Computed values

compound & symmetry & case & theory & result & measured \\
\hline
BaCaBiSbO6 & R3 & - & DFT (r2SCAN) & cell length a 5.994 Å; cell length c 14.42 Å; ρ 6.708 g/cm^3; mean distance to the closest neighbouring atom 2.134 Å & - \\
chalcostibite CuSbS2 & - & (100) in-plane biaxial strain of -1.2% & DFT (r2SCAN) & cell length a 6.116 Å; unit-cell parameter b 3.746 Å; cell length c 14.39 Å; ρ 5.026 g/cm^3; mean distance to the closest neighbouring atom 2.322 Å; shortest bond length from S to its first coordination sphere 2.271 Å & CuSbS2 (orthorhombic chalcostibite, Pnma): a = 6.021, b = 3.802, c = 14.501 Å (powder XRD, on the paper's own axes); unstrained CuSbS2 (orthorhombic, Pnma): density 4.98 g/cm³ \\
trigonal In5GaN6 & P3m1 & - & DFT (r2SCAN) & cell length a 3.487 Å; cell length c 16.98 Å; ρ 6.763 g/cm^3; mean distance to the closest neighbouring atom 2.103 Å & - \\
orthorhombic TiTa3 & Immm & pressurized to 8 GPa & DFT (r2SCAN) & cell length a 3.243 Å; unit-cell parameter b 4.607 Å; cell length c 9.127 Å; ρ 14.39 g/cm^3; mean distance to the closest neighbouring atom 2.791 Å; mean distance d_avg of the 8 nearest atoms from the Ti site 2.817 Å & - \\
rhombohedral SnB2TiS6 & R-3 & (0001) in-plane biaxial strain of +1% & hybrid DFT (HSE06) & cell length a 6.040 Å; cell length c 19.36 Å; ρ 3.099 g/cm^3; mean distance to the closest neighbouring atom 1.987 Å; shortest bond length from S to its first coordination sphere 1.815 Å; distance from sulfur to the furthest atom in its first coordination sphere 1.815 Å & - \\
tetragonal OsGa3 & P42/mnm & pressurized to 9 GPa & DFT (r2SCAN) & cell length a 6.384 Å; cell length c 6.603 Å; ρ 9.858 g/cm^3; mean distance to the closest neighbouring atom 2.410 Å; shortest bond length from Os to its first coordination sphere 2.399 Å; distance from osmium to the furthest atom in its first coordination sphere 2.888 Å & - \\
monoclinic ordered Sn0.5Ge0.5S & Pm & - & r2SCAN+rVV10 & cell length a 4.632 Å; unit-cell parameter b 3.766 Å; cell length c 5.678 Å; ρ 4.567 g/cm^3; mean distance to the closest neighbouring atom 2.488 Å; β (conventional cell) 110.3 ° & - \\
monoclinic Ca2PdZn2 & C2/m & - & DFT-PBEsol & cell length a 6.800 Å; unit-cell parameter b 9.212 Å; cell length c 4.586 Å; ρ 4.967 g/cm^3; mean distance to the closest neighbouring atom 2.749 Å; mean Ca–neighbor distance (15 nearest neighbors) 3.338 Å & - \\